DFT results

IrPtSn4 [P4/mmm] by MS-B86bl => cell volume per atom 21.8 Å^3/atom
PbGe8Si3 [P3m1] by BEEF-vdW => cell volume per atom 24.6 Å^3/atom
CsMgSbBr6 [P312], at 1.5 GPa by r²SCAN => cell volume per atom 36.0 Å^3/atom
GaAl3N2As2 [P3m1] by r²SCAN => cell volume per atom 16.3 Å^3/atom
ordered Cs0.25Li0.75Br [Pm-3m] by DFT-LDA => cell volume per atom 29.6 Å^3/atom
BaCdPb [P63/mmc] by mBEEF => cell volume per atom 36.2 Å^3/atom
MgTi2Cr [P4/mmm] by LAK => cell volume per atom 17.2 Å^3/atom
MgPb3SnS5 [R3m] by B3LYP => cell volume per atom 25.7 Å^3/atom
Si3C [P3m1], at 5 GPa by WC => cell volume per atom 13.9 Å^3/atom
HgP2 [Pna21], -1.5% uniaxial strain along [001] by r²SCAN => cell volume per atom 22.9 Å^3/atom
CdHgBe2Te4 [P3m1] by r²SCAN => cell volume per atom 28.7 Å^3/atom
ZnNi2Si2 [I4/mmm] by DFT-LDA => cell volume per atom 12.8 Å^3/atom
AlSeCl7 [P1], at 8 GPa by rVV10 => cell volume per atom 20.8 Å^3/atom; vs measured: AlSeCl7 (P1) at ambient pressure: volume = 28.02 Å³/atom (diffraction)
CuAl2-type Ta2Ni [I4/mcm] by MACE-MPA-0 (machine-learned potential) => cell volume per atom 15.7 Å^3/atom; vs measured: volume = 15.55 Å³/atom (diffraction)
GaAlAsSb [Pmm2] by r²SCAN => cell volume per atom 25.9 Å^3/atom
HfRuCu4 [F-43m] by DFT-LDA => cell volume per atom 12.5 Å^3/atom